First-principles data

hybrid DFT (HSE06) predicts that cubic Na₂WO₄ has an ion-clamped dielectric constant of 2.68, an optical refractive index of 1.64, an optical anisotropy Δn of 0.000, an optical reflectivity at photon energies below E_g of 0.058 and an electronic part of the polarisability (α_el) of 8.03 Å³ per formula unit. Measurements on it find a refractive index of 1.679 (powder, at 589 nm, grain immersion).
r2SCAN+SOC gives ScAlCO [R3̄m] (remark: The undoped crystal's own electrons and holes change the coefficient by 10 μV/K or more up to 10¹⁸ per cm³ at 600 K and up to 10¹⁹ at 900 K, and the second set's often at heavier doping and lower temperature too. Those values hang on the gap, and on giving electrons and holes the same relaxation time. r2SCAN usually makes a gap too narrow. HSE06 gives these bands a gap of 1.18 eV) a S_undoped(300 K) of -76 uV/K, a S_undoped(600 K) of -36 uV/K and a S_undoped(900 K) of -19 uV/K.